C6H14ClGdN10O7 (P-1): calculated and measured properties

Volume
- expt.: 10.39 Å³/atom (291 K, diffraction)
- calculated, r2SCAN+rVV10: 9.79 Å³/atom